Simulation summary

Formula  Symmetry  Case  Method  Remark  Result  observed
Zn2Ta2O7  C2/m  -  MACE-MPA-0 (machine-learned potential)  -  ΔEf -2.44 eV per atom  -
CSi5  P3m1  -  DFT-PBEsol  -  average volume per atom 16.6 A^3/atom  -
Ba₅Mn₄MoO₁₅  Cmmm  -  DFT (r2SCAN)  -  magnetization M 0.56 Bohr magnetons per atom  -
BaGe₂O₆Pb  P4/mmm  fixed BaPbHf₂O₆ cell  DFT-PBEsol  -  average nearest-neighbour interatomic distance 2.222 Å; average Ge-site bond length (6 nearest neighbors) 2.067 Å  -
AlAs₂Ga  P3m1  -  PET-OMAD-S (machine-learned potential)  -  average volume per atom 22.8 A^3/atom  -
Ga₂LaS₆Y  P4/mmm  -  TPSS  -  density of states N(E) averaged over approximately EF ± 0.2 eV 0.208 states/eV per atom  -
fluorite-type cobalt disilicide  -  biaxially strained by +1% in the (001) plane  DFT-PBEsol  -  density of states N(E) averaged over approximately EF ± 0.2 eV 0.344 states/eV per atom; mean magnitude of the group velocity on the Fermi surface 7.435 10⁵ m/s; total energy per atom referenced to zero strain 1.835 meV per atom; direction-averaged in-plane stress σip (positive for tension) 2.336 GPa  -
cubic K2SnBr6  Fm-3m  -1.5% biaxial strain in the (110) plane  hybrid DFT (HSE06)  -  calculated band gap 2.21 eV  -
AsGa₈P₇  F4̄3m  biaxially strained by +1.5% in the (111) plane  DFT-PBE  -  calculated Eg^dir 1.061 eV  -
NbSe₂Te₂Y  P6̄m2  -  LDA+SOC  doubtful  density of states N(E) averaged over approximately EF ± 0.2 eV 0.992 states/eV per atom  -
BaCaO₆Ti₂  P4/mmm  biaxially strained by +0.5% in the (001) plane  DFT-PBEsol  doubtful  hole effective mass (harmonic mean over directions) 1.177 m_0  -
NbO₄Ti  R3̄m  -  MACE-MPA-0 (machine-learned potential)  -  elastic stiffness coefficient c44 138.0 GPa; Poisson's ratio from the Hill-averaged bulk and shear moduli 0.380; longitudinal wave velocity of the polycrystalline aggregate 7.548 km s⁻¹; speed of sound (shear waves, polycrystal) 3.316 km s⁻¹; elastic Debye temperature θD 514.0 K  -
Al₃InP₄  P3m1  +3% biaxial strain in (112̄0), no Poisson relaxation  GFN1-xTB (tight binding)  -  total energy per atom referenced to zero strain 19.84 meV per atom; direction-averaged in-plane stress σip (positive for tension) 4.365 GPa  -
CoO₂Pt  R3̄m  -  DFT (LDA)  doubtful  density of states N(E) averaged over approximately EF ± 0.2 eV 0.157 states/eV per atom; mean magnitude of the group velocity on the Fermi surface 6.621 10⁵ m/s  -
PbSi7C8  P3m1  at 10 GPa  DFT (r2SCAN)  -  min. optical phonon freq. at Γ (imag. as negative) 61.72 cm-1  -
HfSi₄Ti₃  Pmmn  -  DFT (LDA)  -  density of states N(E) averaged over approximately EF ± 0.4 eV 0.580 states/eV per atom  -
FeNa₄O₃  Cc  uniaxial strain ε = -1% along [001]  DFT (r2SCAN)  -  average volume per atom 14.5 A^3/atom  unstrained FeNa4O3 (Cc): volume = 14.99 Å³/atom (diffraction)
Al₄C₂Ge  R3m  at 9 GPa  DFT-PBE  -  density ρ 3.622 g/cc; average nearest-neighbour interatomic distance 2.086 Å; change in cell volume -8.796 %  -
Bi₃In₄P  Amm2  uniaxial strain ε = +0.5% along [010]  MACE-MPA-0 (machine-learned potential)  -  average volume per atom 29.0 A^3/atom  -
PbTi2SnO6  P4/mmm  at 6 GPa  hybrid DFT (HSE06)  -  calculated Eg^dir 2.253 eV  -
monoclinic caustic soda  -  biaxially strained by +2.25% in the (010) plane  DFT-PBEsol  -  min. optical phonon freq. at Γ (imag. as negative) -333.5 cm-1; ⟨ε∞⟩ 2.421; zero-frequency electronic refractive index (directional average) 1.556  unstrained NaOH (orthorhombic, Cmcm): refractive index = 1.457 (at 589 nm, least principal value)
BiGeSbTe₄  -  two-dimensional crystal, strained +1% along both in-plane axes  WC  doubtful  valence band maximum below the vacuum level 4.74 eV  -
TaMoSn2S8  Pmm2  -  r2SCAN+rVV10  -  average volume per atom 21.2 A^3/atom  -
pyrochlore silver tantalate  Fd3̄m  -  PW91  -  calculated band gap 0.95 eV  -
CrMn₂S₃  C2/m  -  hybrid DFT (HSE06)  -  magnetization M 0.17 Bohr magnetons per atom  -
BrClO₆Rb₂  Cm  -  PBE0@PBE  -  calculated Eg^dir 6.246 eV  -
cubic potassium chlorostannate  -  -  DFT-PBEsol  -  average volume per atom 27.3 A^3/atom  volume = 27.64 Å³/atom (diffraction)
FeO₆Sr₂Ti  Fm3̄m  fixed Sr₂RuFeO₆ cell  DFT (r2SCAN)  -  density of states N(E) averaged over approximately EF ± 0.2 eV 0.143 states/eV per atom; spin polarization near the Fermi level 99.95 %; elastic stiffness coefficient c11 78.46 GPa; elastic stiffness coefficient c12 177.0 GPa; elastic stiffness coefficient c44 108.3 GPa; maximum spin magnetic moment on a single atom 3.331 μB  -
MoReSe₄  P6̄m2  -  DFT-PBE  -  density of states N(E) averaged over approximately EF ± 0.2 eV 0.614 states/eV per atom  -
TaNbO5  Pmc21  -1.5% uniaxial strain along [010]  DFT-PBE  -  maximum first-shell bond length around tantalum 2.076 Å; average transverse strain 0.275 %  -
Al₃GaO₆  R3  uniaxial strain ε = +2% along [0001]  DFT-PBEsol  -  average volume per atom 9.0 A^3/atom  -
Ag2InSn  Cmmm  +1% biaxial strain in the (010) plane  PET-MAD-S 1.6 (machine-learned potential)  -  total energy per atom referenced to zero strain 1.076 meV per atom; direction-averaged in-plane stress σip (positive for tension) 0.826 GPa  -